DFT results

r2SCAN gives Cd3 S5 Se1 Zn3 (P3m1, No. 156) (same cell size and shape as Mg₃Zn₃S₅Se) (remark: without LO-TO splitting) a highest-frequency Γ mode without LO–TO splitting of 363 cm⁻¹.
PET-OMAD-S (machine-learned potential) gives BaPtO3 (Cmcm) a mean atomic volume of 14 A^3/atom.
HISS+SOC gives Ca1 Ge1 O6 Se1 (P312, No. 149) a computed VBM–CBM gap of 6.4 eV.
Experimentally, CuSbSe2 (Pnma) has an optical gap of 1.04 eV (taken as an indirect gap, at an unstated temperature, by diffuse reflectance, on a powder). r2SCAN gives příbramite (CuSbSe2) (Pnma) a computed VBM–CBM gap of 0.7 eV.
AM05 gives cadmium tin telluride (Cd₄SnTe₅) (R3m, No. 160) a computed minimum vertical band gap of 0.941 eV.
As measured, HgS (F-43m) has an optical gap of 0.54 eV (film, absorption edge from transmission and reflection). HSE06 gives β-mercuric sulfide a computed VBM–CBM gap of 0.4 eV.
SevenNet-0 (machine-learned potential) gives Ag₄CuIn intermetallic (P3m1, No. 156) (remark: without LO-TO splitting) a highest-frequency Γ mode without LO–TO splitting of 189 cm⁻¹.
rVV10 gives titanium telluride (Ti₃Te₄) (R3̄m, No. 166) an E_f of -0.4 eV per atom.
MACE-MPA-0+D3(BJ) (machine-learned potential) predicts that sodium lithium antimonide (Na₂LiSb) (F4̄3m, No. 216) has an E_f of -0.5 eV per atom.
MACE-MPA-0 (machine-learned potential) gives hafnium vanadium nitride (Hf₃VN₄) (P6̄m2, No. 187) a minimum optical phonon frequency ω_min at the Γ point (imaginary modes negative) of 75.81 cm⁻¹.
HSE06 predicts that lutetium scandium hafnium carbide (LuScHfC₂) (Imm2, No. 44) has a computed VBM–CBM gap of 0.0 eV.
HSE06 predicts that Nb4VGe (Amm2) has an E_f of -0.2 eV per atom.
PBEsol gives C1 N1 (Pnnm, No. 58) ((010) plane strained biaxially by -1.5%) a strain energy of 9.254 meV atom⁻¹ and an avg. in-plane stress (+ = tension) of -16.03 GPa.
SCAN predicts that Ta2CrMn (P4/mmm) has a mean density of states in a window of roughly ±0.2 eV centred on EF of 0.770 states/eV per atom and an average Fermi velocity of 3.966 10⁵ m/s.
HSE06 gives TaRuRh2 (P4/mmm) a minimum optical phonon frequency ω_min at the Γ point (imaginary modes negative) of 130.1 cm⁻¹.
HSE06 predicts that ε-Ag3Sn (Pmmn) (-1.5% uniaxial strain along [010]) (remark: doubtful) has a mean density of states in a window of roughly ±0.2 eV centred on EF of 0.218 states/eV per atom.
PBEsol gives rubidium technetium fluoride (RbTcF₆) (Fm3̄m, No. 225) (+3% biaxial strain in (110), no Poisson relaxation) (remark: without LO-TO splitting) a highest-frequency Γ mode without LO–TO splitting of 651 cm⁻¹.
r2SCAN+D3(BJ) gives CO2 (Pnma) (at 2 GPa) a minimum optical phonon frequency ω_min at the Γ point (imaginary modes negative) of 57.86 cm⁻¹.
r2SCAN predicts that F1 K3 O4 (I4/mmm, No. 139) has a mean density of states in a window of roughly ±0.2 eV centred on EF of 1.275 states/eV per atom.
r2SCAN predicts that Ge1 Hf2 O8 Sn1 (Cmm2, No. 35) has a minimum optical phonon frequency ω_min at the Γ point (imaginary modes negative) of 92.57 cm⁻¹, a lattice thermal conductivity (κxx + κyy + κzz)/3 at room temperature of 13.24 W/(m·K) and a mean phonon thermal conductivity κph at room temperature, excluding phonon-isotope scattering of 13.37 W/(m·K).
PET-OMat-S (machine-learned potential) predicts that CdHg2ZnTe4 (P-4m2) (+2% biaxial strain in the (110) plane) has a mean atomic volume of 35 A^3/atom.
PBEsol predicts that Ge4 Pb1 S2 Sn1 Te4 (Cm, No. 8) has a transverse acoustic velocity vT in polycrystalline form of 2.086 km/s and a ΘD (elastic) of 232.9 K.
PET-MAD-S 1.6 (machine-learned potential) predicts that MgPtZn intermetallic (Pm, No. 6) has a bulk elastic modulus of 106 GPa.
PBEsol gives Na2InAlSe4 (I-4) (remark: without LO-TO splitting) a highest-frequency Γ mode without LO–TO splitting of 363 cm⁻¹.